Crystal, Symmetry, System, Functional, Result, measured
Ca3Ag3PAs2, P-6, "(0001) biaxial strain, ε = +2.4%", GGA-PBEsol, lattice parameter along the a axis 7.205 Å; lattice parameter c 4.145 Å; crystallographic density D_x 5.566 g/cc; average nearest-neighbor distance ⟨d_NN⟩ 2.798 Å; shortest Ca–neighbor distance in the first coordination shell 2.973 Å; longest Ca bond length in the first coordination shell 3.802 Å, -
ordered Ge0.75Si0.25O2, P2/m, "(100) biaxial strain, ε = -1%", r²SCAN, lattice parameter along the a axis 4.399 Å; b-axis lattice constant 2.798 Å; lattice parameter c 8.640 Å; crystallographic density D_x 5.839 g/cc; average nearest-neighbor distance ⟨d_NN⟩ 1.828 Å; shortest Si–neighbor distance in the first coordination shell 1.792 Å, -
BiSbSeTe2, C2/m, -, PBE+D3(BJ), lattice parameter along the a axis 19.76 Å; b-axis lattice constant 4.241 Å; lattice parameter c 7.355 Å; crystallographic density D_x 7.220 g/cc; average nearest-neighbor distance ⟨d_NN⟩ 2.995 Å; β (conventional cell) 97.11 deg, -
CrTiHfN3, P3m1, -, GGA-PBE, lattice parameter along the a axis 3.093 Å; lattice parameter c 7.275 Å; crystallographic density D_x 8.828 g/cc; average nearest-neighbor distance ⟨d_NN⟩ 2.135 Å; shortest Ti–neighbor distance in the first coordination shell 2.143 Å; longest Ti bond length in the first coordination shell 2.178 Å, -
NbVN2, P3m1, "(0001) biaxial strain, ε = +1%", GGA-PBE, lattice parameter along the a axis 2.892 Å; lattice parameter c 11.04 Å; crystallographic density D_x 7.133 g/cc; average nearest-neighbor distance ⟨d_NN⟩ 2.147 Å; shortest Nb–neighbor distance in the first coordination shell 2.198 Å; longest Nb bond length in the first coordination shell 2.245 Å, -
ordered Ga1.5Al0.5O3, Cm, -, GGA-PBE, lattice parameter along the a axis 12.38 Å; b-axis lattice constant 3.056 Å; lattice parameter c 5.826 Å; crystallographic density D_x 5.147 g/cc; average nearest-neighbor distance ⟨d_NN⟩ 1.853 Å; β (conventional cell) 103.5 deg, -
Pb5S2Se2Te, I4mm, I4mm order with 40% unlike pairs, GGA-PBEsol, lattice parameter along the a axis 4.312 Å; lattice parameter c 30.98 Å; crystallographic density D_x 7.991 g/cc; average nearest-neighbor distance ⟨d_NN⟩ 2.897 Å, -
ZrCuSiAs, P4/nmm, +1% biaxial strain in the (001) plane, r²SCAN, lattice parameter along the a axis 3.687 Å; lattice parameter c 9.625 Å; crystallographic density D_x 6.542 g/cc; average nearest-neighbor distance ⟨d_NN⟩ 2.600 Å; shortest Cu–neighbor distance in the first coordination shell 2.503 Å; longest Cu bond length in the first coordination shell 2.607 Å, "unstrained ZrCuSiAs (P4/nmm): a = 3.674, c = 9.571 Å"
BaTbMn2O6, Cmmm, -, PBE+U, lattice parameter along the a axis 7.773 Å; b-axis lattice constant 7.965 Å; lattice parameter c 7.750 Å, -
Ba3HfTi2O9, Pmm2, +0.8% biaxial strain in the (001) plane, r²SCAN, lattice parameter along the a axis 4.093 Å; b-axis lattice constant 12.17 Å; lattice parameter c 4.105 Å; crystallographic density D_x 6.742 g/cc; average nearest-neighbor distance ⟨d_NN⟩ 2.131 Å; shortest Hf–neighbor distance in the first coordination shell 2.044 Å, -
LaIrIn5, P4/mmm, +1.6% biaxial strain in the (001) plane, GGA-PBEsol, lattice parameter along the a axis 4.755 Å; lattice parameter c 7.433 Å; crystallographic density D_x 8.945 g/cc; average nearest-neighbor distance ⟨d_NN⟩ 2.927 Å; shortest La–neighbor distance in the first coordination shell 3.287 Å; longest La bond length in the first coordination shell 3.362 Å, "unstrained LaIrIn5 (P4/mmm): a = 4.69 Å (single crystal, single-crystal X-ray diffraction)"
platinum disulfide (PtS2), P-3m1, "(0001) biaxial strain, ε = +2%", PBE+D3(BJ), lattice parameter along the a axis 3.655 Å; lattice parameter c 4.518 Å; crystallographic density D_x 8.235 g/cc; average nearest-neighbor distance ⟨d_NN⟩ 2.413 Å; shortest S–neighbor distance in the first coordination shell 2.413 Å; longest S bond length in the first coordination shell 2.413 Å, "unstrained PtS2 (CdI2 type, P-3m1): a = 3.544, c = 5.029 Å; unstrained PtS2 (hexagonal, P-3m1): density 7.66 g/cm³ (powder)"